Calculated properties

## Ba2SrY3Ag3Sn3 (space group Imm2)
DFT (PBEsol) results
volume per atom: 28.2 Å3/atom

## monoclinic Zr2PtNiSi4 (space group Pm, no. 6), ε_biax = +1.5% in the (100) plane
r2SCAN meta-GGA results
volume per atom: 16.1 Å3/atom

## tetragonal TiCoC2 (space group P4/nmm, no. 129)
MACE-MPA-0 (machine-learned potential) results
volume per atom: 9.3 Å3/atom

## Ir4Hg3Si (space group I4/mmm)
r2SCAN meta-GGA results
volume per atom: 16.1 Å3/atom

## quaternary Heusler MnFeCoGa (space group F-43m)
DFT (PBEsol) results
volume per atom: 11.1 Å3/atom

## tetragonal MnCoCd2 (space group P4/mmm, no. 123)
DFT (PBEsol) results
volume per atom: 15.6 Å3/atom

## hcp Cu (space group P63/mmc), +1.5% biaxial strain in the (0001) plane
HSE06 hybrid DFT results
volume per atom: 12.2 Å3/atom
measured: unstrained Cu (Fm-3m): volume = 11.83 Å³/atom (diffraction)

## orthorhombic ScHTeSe (space group Cmc2_1, no. 36)
rev-vdW-DF2 results
volume per atom: 23.6 Å3/atom